BeSO4 in I-4 (+2% biaxial strain in the (001) plane) was studied in SevenNet-l3i5 (machine-learned potential), where its atomic volume equals 13 Å³ per atom. As measured, unstrained BeSO4 (I-4) has a volume of 11.59 Å³/atom (diffraction).
AlCuPt in P3m1 was studied in AM05, where its atomic volume equals 14 Å³ per atom.
Within DFT-PBEsol, PtZrGe in F-43m (-1% uniaxial deformation along [110]) is found to have an atomic volume of 19 Å³ per atom. Experiment gives unstrained PtZrGe (Pnma) a volume of 16.91 Å³/atom (295 K, diffraction).
Mg3NF3 in Pm-3m (-1.2% biaxial strain parallel to (111)) was studied in DFT-PBE, where its atomic volume equals 11 Å³ per atom. As measured, unstrained Mg3NF3 (Pm-3m) has a volume of 10.71 Å³/atom (diffraction).
Within PET-OMAD-S (machine-learned potential), Al2RhIr in P4/mmm is found to have an atomic volume of 13 Å³ per atom.
TaHfC2 in P4/mmm (1:1 superlattice) was studied in DFT (r2SCAN), where its atomic volume equals 12 Å³ per atom.
Within DFT-PBE, zinc-blende BP in F-43m is found to have an atomic volume of 12 Å³ per atom. In experiments on BP (F-43m), the volume is 11.68 Å³/atom (diffraction).
hexagonal nickel antimonide (at 10 GPa) was studied in DFT (LDA), where its atomic volume equals 16 Å³ per atom. In the lab, NiSb (P63/mmc) at ambient pressure shows a volume of 17.28 Å³/atom (diffraction).
Within DFT-PBEsol, YSi2 in R-3m is found to have an atomic volume of 20 Å³ per atom. Experiment gives YSi2 (P6/mmm) a volume of 17.53 Å³/atom (diffraction).
Within DFT (LDA), HfZr3Al2C2 in P3m1 is found to have an atomic volume of 17 Å³ per atom.
beta-cristobalite silica in I-42d was studied in PET-OMAD-S+D3(BJ) (machine-learned potential), where its atomic volume equals 14 Å³ per atom. Measurements on SiO2 (P3221) find a volume of 12.58 Å³/atom (298 K, diffraction).
Within DFT (r2SCAN), TaHfC in P3m1 is found to have an atomic volume of 15 Å³ per atom.
TiTaNb2 in P4mm was studied in DFT (r2SCAN), where its atomic volume equals 18 Å³ per atom.
fcc Ca in Fm-3m was studied in PBE+D3(BJ), where its atomic volume equals 40 Å³ per atom. Experiment gives it a volume of 43.34 Å³/atom (diffraction).
2H-SiC in P63mc (-1.5% biaxial strain in the (10-10) plane) was studied in GFN1-xTB (tight binding), where its atomic volume equals 11 Å³ per atom. Experimentally, unstrained SiC (P63mc) has a volume of 10.34 Å³/atom (diffraction).
Within DFT (LDA), zinc-blende beryllium selenide is found to have an atomic volume of 16 Å³ per atom.
Within DFT-PBEsol, AlGaBP3 in P3m1 is found to have an atomic volume of 17 Å³ per atom.
Within PET-OMat-S (machine-learned potential), PdNi3 in P63/mmc is found to have an atomic volume of 12 Å³ per atom.
Within DFT-PBEsol, potassium lanthanum sulfide in R-3m is found to have an atomic volume of 28 Å³ per atom. When it is measured, the volume is 28.79 Å³/atom (300 K, diffraction).
Ni2LaP2 in I4/mmm was studied in DFT-PBEsol, where its atomic volume equals 15 Å³ per atom. Measurements on it find a volume of 15.47 Å³/atom (diffraction).
Within DFT-PBEsol, Hg3STe2 in I-4m2 is found to have an atomic volume of 31 Å³ per atom.
Within r2SCAN+D3(BJ), wurtzite zinc selenide is found to have an atomic volume of 22 Å³ per atom. When it is measured, the volume is 22.39 Å³/atom (diffraction).
Within PET-MAD-S 1.6 (machine-learned potential), OsSi in Pm-3m is found to have an atomic volume of 13 Å³ per atom. Experimentally, OsSi (P213) has a volume of 13.22 Å³/atom (diffraction).
ferroelectric LiNbO3 in R3c (at 4 GPa) was studied in DFT-PBEsol, where its atomic volume equals 10 Å³ per atom. As measured, LiNbO3 (R3c) at ambient pressure has a volume of 10.62 Å³/atom (300 K, diffraction).
Within MEAM (force field), rhodium metal in Fm-3m (at 15 GPa) is found to have an atomic volume of 13 Å³ per atom. Measurements on Rh (Fm-3m) at ambient pressure find a volume of 13.75 Å³/atom (diffraction).
Within DFT-PBEsol, wurtzite beryllium oxide (at 20 GPa) is found to have an atomic volume of 6 Å³ per atom. In experiments on BeO (P63mc) at ambient pressure, the volume is 6.90 Å³/atom (diffraction).
Within DFT (LDA), antifluorite rubidium sulfide in Fm-3m (at 2 GPa) is found to have an atomic volume of 33 Å³ per atom. Measurements on Rb2S (Fm-3m) at ambient pressure find a volume of 37.31 Å³/atom (diffraction).
AlB2-type MgB2 in P6/mmm (-1.5% uniaxial strain along [11-20]) was studied in RPBE, where its atomic volume equals 10 Å³ per atom. When unstrained MgB2 (P6/mmm) is measured, the volume is 9.68 Å³/atom (diffraction).
wurtzite cadmium sulphide in P63mc (at 2 GPa) was studied in DFT-PBEsol, where its atomic volume equals 24 Å³ per atom. Experiment gives CdS (P63mc) at ambient pressure a volume of 25.12 Å³/atom (diffraction).
PbZnS2 in P-4m2 was studied in DFT-PBE, where its atomic volume equals 27 Å³ per atom.
Within DFT (LDA), HgSnS2 in P-4m2 is found to have an atomic volume of 28 Å³ per atom.
cubic lithium iodide was studied in DFT-PBEsol, where its atomic volume equals 26 Å³ per atom. When it is measured, the volume is 27.00 Å³/atom (diffraction).